Calculated properties

rev-vdW-DF2 gives monoclinic SnGeBi$_4$S$_8$ (C2/m, monoclinic) a hole effective mass (harmonic mean over directions) of 0.477 m_0.
GFN1-xTB (tight binding) gives trigonal platinum disulphide (P-3m1, trigonal) (remark: without LO-TO splitting) a highest phonon wavenumber at q = 0 (without LO–TO splitting) of 257 cm^-1. Measurements on PtS2 (P-3m1) find a highest zone-centre phonon of 343 cm⁻¹ (film, Raman).
WC gives trigonal MoSSe (P-3m1, trigonal) a calculated bandgap energy of 0.51 eV. In experiments on MoSSe (P3m1), the band gap is 1.96 eV (film, 1 layer, 13 K, scanning tunnelling spectroscopy).
PET-MAD-S 1.6 (machine-learned potential) gives monoclinic ordered W$_{0.25}$Mo$_{0.75}$ (P2/m, monoclinic) (+3% biaxial strain in the (001) plane) a strain energy of 31.18 meV per atom and an avg. in-plane stress (+ = tension) of 10.23 GPa.
DFT (PBE) gives TaNbCo4 (F-43m) a DOS within ~0.2 eV of E$_F$ of 1.524 states/eV per atom, a spin polarization P close to the Fermi level of -12.45 % and a maximum local spin moment of 0.265 μ_B.
DFT (PBEsol) predicts that cubic lead(II) zirconate (Pm-3m, cubic) has a cell volume per atom of 14.2 Å³/atom. As measured, PbZrO3 (Pbam) has a volume of 14.25 Å³/atom (300 K, diffraction).
PET-OMat-S (machine-learned potential) predicts that orthorhombic MnFeCo$_3$Pt$_3$ (Pmmm, orthorhombic) has a formation enthalpy of -0.15 eV/atom.
r2SCAN meta-GGA predicts that TiCo (Pm-3m) (+0.75% biaxial strain in the (001) plane) has a cell volume per atom of 13.5 Å³/atom.
DFT (PBE) predicts that GeSi5N8 (I-4) (-1.5% biaxial strain in the (001) plane) has a conduction-band effective mass of 0.89 m_0.
r2SCAN meta-GGA gives tetragonal ordered Hf$_{0.5}$Ti$_{0.5}$O$_2$ (P4/mmm, tetragonal) (remark: doubtful) a hole effective mass (harmonic mean over directions) of 0.627 m_0.
PBE+D3(BJ) gives hexagonal WPF (P-6m2, hexagonal) a theoretical density of 8.783 g/cm³, a mean NN distance of 2.411 Å, an a-axis lattice constant of 2.817 Å, a cell parameter along the c axis of 12.86 Å and an average F-site bond length (3 nearest neighbors) of 2.300 Å.
GW (G0W0@PBEsol) gives wurtzite MgO (P63mc) a calculated bandgap energy of 5.69 eV. Experiment gives MgO (phase not stated) a band gap of 7.8 eV (bulk value, approximate).
DFT (PBEsol) predicts that monoclinic Y$_2$Sc$_3$N$_5$ (C2/m, monoclinic) (+1.6% uniaxial strain along [100], other dimensions held) has a strain energy of 3.596 meV per atom and an axial stress under uniaxial loading (tensile positive) of 5.977 GPa.
r²SCAN+D3(BJ) predicts that orthorhombic In$_3$Na$_5$O$_4$ (Pmm2, orthorhombic) (+0.5% uniaxial strain along [010]) (remark: doubtful) has a DOS within ~0.4 eV of E$_F$ of 0.117 states/eV per atom.
DFT-LDA gives tetragonal K$_2$Ca$_2$AsBi (P4mm, tetragonal) (on the lattice of K2Ca2AsSb) a calculated E$_g$ (direct) of 1.373 eV.
Stillinger-Weber (force field) gives Cd4SSeTe2 (R3m) a Voigt–Reuss–Hill shear modulus of 25.10 GPa, an isotropic Young's modulus in the Voigt–Reuss–Hill (VRH) scheme of 64.15 GPa, a c$_{11}$ of 81.97 GPa, a c$_{12}$ of 31.09 GPa, a c$_{13}$ of 29.34 GPa and a c$_{33}$ of 90.26 GPa.
DFT (PBE) predicts that monoclinic ordered Ge$_{1.5}$Si$_{1.5}$N$_4$ (Pm, monoclinic) (+0.5% uniaxial strain along [100]) has a longest Si–X distance (X = first-shell neighbor) of 1.794 Å and an average transverse strain of -0.138 %.
DFT (PBEsol) predicts that orthorhombic Cd$_2$MnS$_3$ (Imm2, orthorhombic) (+0.75% uniaxial strain along [010]) has an a-axis lattice constant of 4.052 Å, a lattice constant b of 12.19 Å, a cell parameter along the c axis of 5.664 Å, a theoretical density of 4.464 g/cm³, a mean NN distance of 2.426 Å and a shortest center-to-vertex distance in the S coordination polyhedron of 2.372 Å.
DFT (PBE) gives monoclinic Sr$_2$MgB$_2$Se$_6$ (C2/m, monoclinic) a calculated bandgap energy of 1.02 eV.
DFT (PBEsol) predicts that CdCoO3 (P4/mmm) (at 4 GPa) has a ΔV/V of -2.197 %.
PET-OMat-S (machine-learned potential) gives tetragonal iron trigallide (P4$_2$/mnm, tetragonal) a cell volume per atom of 16.1 Å³/atom. As measured, it has a volume of 16.07 Å³/atom (diffraction).
SevenNet-l3i5 (machine-learned potential) predicts that α-Mg3Bi2 (P-3m1) has a formation enthalpy of -0.19 eV/atom. When it is measured, the formation enthalpy is -155 kJ/mol (La2O3 type (D5_2), 298 K).
DFT (PBEsol) predicts that tetragonal Ca$_3$Cu$_2$O$_4$Cl$_2$ (I4/mmm, tetragonal) has a DOS within ~0.4 eV of E$_F$ of 0.141 states/eV per atom.
DFT (PBE) predicts that monoclinic Sn$_2$Ge$_2$SeTe$_3$ (Cm, monoclinic) (+1.6% uniaxial strain along [001], other dimensions held) has a conduction-band effective mass of 0.18 m_0.
DFT (PBEsol) predicts that 4H-carborundum (P6$_3$mc, hexagonal) (started as P63mc (form 1)) has a cell volume per atom of 10.5 Å³/atom. Experiment gives SiC (R3m) a volume of 10.33 Å³/atom (diffraction).
DFT (PBEsol) gives trigonal Cu$_3$In$_5$Al (P3m1, trigonal) (remark: doubtful: the k-mesh, or the interpolation on it, may be too coarse) an a-axis lattice constant of 4.366 Å and a cell parameter along the c axis of 10.62 Å.
PBE+U predicts that Ba2MnO3 (C2/c) has a maximum local spin moment of 4.440 μ_B.
r2SCAN meta-GGA predicts that rutile germanium(IV) oxide (P4$_2$/mnm, tetragonal) has a cell volume per atom of 9.3 Å³/atom. As measured, it has a volume of 9.21 Å³/atom (diffraction).
Tersoff (force field) predicts that GeSi7 (Amm2) (+0.5% uniaxial strain along [001]) (remark: without LO-TO splitting) has a highest phonon wavenumber at q = 0 (without LO–TO splitting) of 527 cm^-1.
PET-OMAD-S (machine-learned potential) predicts that trigonal PdGa$_2$Si$_2$ (P-3m1, trigonal) has a cell volume per atom of 17.2 Å³/atom.
PET-OMat-S (machine-learned potential) predicts that hexagonal MnCoGe (P6$_3$/mmc, hexagonal) (+2% biaxial strain in the (0001) plane) has a cell volume per atom of 12.6 Å³/atom.
DFT-LDA gives rhombohedral ScGaAlInO$_6$ (R3, rhombohedral) (+1.5% uniaxial strain along [0001]) a strain energy of 1.710 meV per atom and an axial stress under uniaxial loading (tensile positive) of 3.608 GPa.